1. ordered In0.25Al0.75As0.75Sb0.25(010) surface in Cm, 10.4 Å slab: r2SCAN calculated band gap 1.13 eV
2. BaPdSi3 in I4mm: MS-PBEl calculated band gap 0.00 eV
3. Mg2NbN3 in C2/c: DD-r²SCANH calculated band gap 2.60 eV
4. IrRh2Zn(100) surface in I-4m2, 3.8 Å slab: rVV10 calculated band gap 0.00 eV
5. FePt4Pd4 in I4/mmm, (110) surface, 17.4 Å film: HSE06 calculated band gap 0.00 eV
6. LaYAg2(110) surface in Fm-3m, 13.0 Å slab: r2SCAN calculated band gap 0.00 eV
7. Ta4Re2MoIr in Pmmm: HSE06 calculated band gap 0.00 eV
8. HfPt3S8 in C2/m, freestanding sheet, 1 layer thick: HSE06+D3 calculated band gap 2.01 eV
9. CaGa2Al2(100) surface in P4/nmm, 6.4 Å slab: MGGAC calculated band gap 0.00 eV
10. Ga5P4Sb in I-4, (100) surface, 13.2 Å film: HSE06 calculated band gap 1.74 eV
11. TiCoSi4(11-20) surface in R-3m, 7.2 Å slab: HSE06 calculated band gap 0.00 eV
12. Y2ScHf3Ir6 in Immm: HSE06 calculated band gap 0.00 eV
13. Pt4ZnAl3(100) surface in I4/mmm, 4.0 Å slab: r2SCAN calculated band gap 0.00 eV
14. Nb4V2Mo3(10-10) surface in P-3m1, 3.9 Å slab: HSE06 calculated band gap 0.00 eV
15. Mo2GaC MAX phase(10-10) surface, 10.5 Å slab: HSE06 calculated band gap 0.00 eV [measured: bulk Mo2GaC (P63/mmc): band gap = 0 eV (a metal, no gap)]
16. Tl2PtCl6 in Fm-3m, (111) surface, 16.8 Å film: HSE12s calculated band gap 3.21 eV